Q: What does r2SCAN with the gap of HSE06, with independent particles give for Be2Ga2SnO7 [Cmc21, orthorhombic] (gap: own)?
A: The highest principal long-wave refractive index is 1.75 and the energy of the single oscillator that stands for its dispersion is 10.9 eV.

Task: estimate the r2SCAN+rVV10 result for chalcopyrite MgSiN2 [I-42d].
Answer: density 3.17 g/cm³, energy above competing phases 33 meV/atom and cohesive energy 5.45 eV/atom
Experiment gives MgSiN2 (Pna21) a density of 3.12 g/cm³ (X-ray density, X-ray powder diffraction).

Q: What does DFT (LDA) give for Sc2Os3Al [P63/mmc]?
A: The shear modulus is 55 GPa and the Young's modulus is 153 GPa.

Task: estimate the DFT-r2SCAN result for Zr5Al3N [P63/mcm].
Answer: net magnetic moment 0.00 μB/atom

Q: What does r2SCAN+U+rVV10 give for NiO2 [Pnma]?
A: The formation energy is -0.64 eV/atom.

Task: estimate the DFT-r2SCAN result for Ni2SnAs [Pmmn, orthorhombic].
Answer: net magnetic moment 0.00 μB/atom

Task: estimate the DFT-r2SCAN result for CaZnO2 [Pnma, orthorhombic].
Answer: volume 11.9 Å³/atom

Q: What does ensemble Monte Carlo (on r2SCAN's valleys corrected by HSE06) give for LiIn2Al3S8 [Imm2] (bands: hse06, direction: fastest, kelvin: 300, field: 100, length: 50)?
A: The maximum drift velocity of electrons is 1.35 10⁷ cm/s, the field at which electrons reach 90% of their maximum velocity is 120 kV/cm, the fall of the electrons' velocity between the field of its maximum and twice that field is 14 %, the drift velocity of electrons at 100 kV/cm is 1.14 10⁷ cm/s, the mean energy of electrons at 100 kV/cm is 0.079 eV and the mean velocity of electrons over their first 50 nm at 100 kV/cm is 1.08 10⁷ cm/s.

Task: estimate the Boltzmann equation in r2SCAN result for Zn2Sb3As [P41, tetragonal] (temperature: 300).
Answer: mean lattice thermal conductivity at 300 K by the Boltzmann equation in r2SCAN 5.71 W/(m K), lattice thermal conductivity in its worst direction at 300 K by the Boltzmann equation in r2SCAN 4.75 W/(m K), ratio of the best direction's lattice thermal conductivity to the worst's at 300 K by the Boltzmann equation in r2SCAN 1.30, mean width of the phonons, as a share of their frequency, at 300 K by the Boltzmann equation in r2SCAN 0.96 % and share of the lattice thermal conductivity that is tunnelling between modes at 300 K by the Boltzmann equation in r2SCAN 1.59 %

Task: estimate the DD-r2SCANH with spin-orbit coupling result for RbNaMgCl4 [P21/c, monoclinic].
Answer: excess of the least direct gap over the band gap by DD-r2SCANH 0.00 eV

Q: What does DFT-HSE06 give for aluminum vanadate [Cmm2, orthorhombic] (temperature: 300)?
A: The lattice thermal conductivity along c at 300 K by the Boltzmann equation in HSE06 is 15.31 W/(m K).

Task: estimate the Boltzmann equation in PET-MAD, on a structure that the potential relaxed and DFT didn't result for RbYHf2N4 [R-3m, rhombohedral] (temperature: 300).
Answer: share of the lattice thermal conductivity that is tunnelling between modes at 300 K by the Boltzmann equation in a learned potential 2.26 %, share of the heat-carrying phonons' scattering that is by four-phonon collisions at 300 K by the Boltzmann equation in a learned potential 12.7 %, free path beyond which half of the heat is carried at 300 K by the Boltzmann equation in a learned potential 20.3 nm, lattice thermal conductivity along a at 300 K by the Boltzmann equation in a learned potential 11.45 W/(m K), lattice thermal conductivity along b at 300 K by the Boltzmann equation in a learned potential 11.45 W/(m K) and lattice thermal conductivity along c at 300 K by the Boltzmann equation in a learned potential 4.80 W/(m K)

Q: What does Boltzmann equation in the hybrid HSE06 give for Li3Ti4NbO12 [R3, rhombohedral] (temperature: 300)?
A: The mean lattice thermal conductivity in HSE06 at 300 K is 1.9 W/(m K), the lattice thermal conductivity in its worst direction at 300 K by the Boltzmann equation in HSE06 is 1.89 W/(m K), the ratio of the best direction's lattice thermal conductivity to the worst's at 300 K by the Boltzmann equation in HSE06 is 1.06, the mean width of the phonons, as a share of their frequency, at 300 K by the Boltzmann equation in HSE06 is 6.55 % and the share of the lattice thermal conductivity that is tunnelling between modes at 300 K by the Boltzmann equation in HSE06 is 54.95 %.

Q: What does DFT-r2SCAN give for LiBiS2 [R-3m, rhombohedral]?
A: The formation energy is -0.85 eV/atom.

Q: What does r2SCAN+rVV10 give for Rb2Cu3Se3 [Cmcm, orthorhombic]?
A: The width of the clear window above the lowest plasmon is 1.16 eV, the width of the hyperbolic range of photon energy is 1.44 eV, the chroma C* is 16, the lightness L* is 34, the redness a* is -2 and the yellowness b* is -16.

Q: What does DFT-HSE06 give for InAlSe3 [Cmc21]?
A: The calculated band gap is 1.82 eV.

Q: What does DFT-r2SCAN give for Ba3Au2Al2O5 [I213, cubic]?
A: The formation energy is -2.54 eV/atom.

Task: estimate the AMSET, without screening, in r2SCAN with spin-orbit coupling result for In2Al2GeTe4 [C2] (temperature: 600, carriers: electrons, doping: 19).
Answer: Seebeck coefficient with 10¹⁹ electrons per cm³ at 600 K by AMSET -448 μV/K

Task: estimate the rev-vdW-DF2 result for CdI2-type iridium ditelluride.
Answer: volume 24.6 Å³/atom
Experiment gives IrTe2 (C2) a volume of 23.77 Å³/atom (100 K, diffraction).

Q: What does Boltzmann equation in r2SCAN give for B1 zinc oxide?
A: The share of the lattice thermal conductivity that is tunnelling between modes at 300 K by the Boltzmann equation in r2SCAN is 4.02 %, the ratio of the best direction's lattice thermal conductivity to the worst's at 300 K by the Boltzmann equation in r2SCAN is 1.00, the lattice thermal conductivity in its worst direction at 300 K by the Boltzmann equation in r2SCAN is 10.15 W/(m K), the mean width of the phonons, as a share of their frequency, at 300 K by the Boltzmann equation in r2SCAN is 6.25 % and the mean lattice thermal conductivity at 300 K by the Boltzmann equation in r2SCAN is 10.15 W/(m K).
When ZnO (wurtzite, P63mc) is measured, the thermal conductivity is 0.54 W/(cm K), or 54 W/(m K) (approximate value).

Task: estimate the DFT-HSE06 result for CaBe2O3 [P-62m, hexagonal].
Answer: formation energy -2.85 eV/atom

Q: What does DFT-PBEsol give for LiMgGa10O16 [C2221]?
A: The formation energy is -1.99 eV/atom.

Q: What does r2SCAN, Reuss's bound at 300 K give for C14 Laves phase DyMg2?
A: The Reuss bulk modulus at 300 K by r2SCAN is 42.9 GPa.

Task: estimate the Boltzmann equation in r2SCAN result for hexagonal Li2O2 [P63/mmc] (temperature: 300, grain: 20).
Answer: mean lattice thermal conductivity at 300 K by the Boltzmann equation in r2SCAN 6.78 W/(m K), lattice thermal conductivity in its worst direction at 300 K by the Boltzmann equation in r2SCAN 5.67 W/(m K), ratio of the best direction's lattice thermal conductivity to the worst's at 300 K by the Boltzmann equation in r2SCAN 1.30, mean width of the phonons, as a share of their frequency, at 300 K by the Boltzmann equation in r2SCAN 3.96 %, share of the lattice thermal conductivity that is tunnelling between modes at 300 K by the Boltzmann equation in r2SCAN 7.92 % and mean lattice thermal conductivity in r2SCAN at 300 K in grains of 20 nm 5 W/(m K)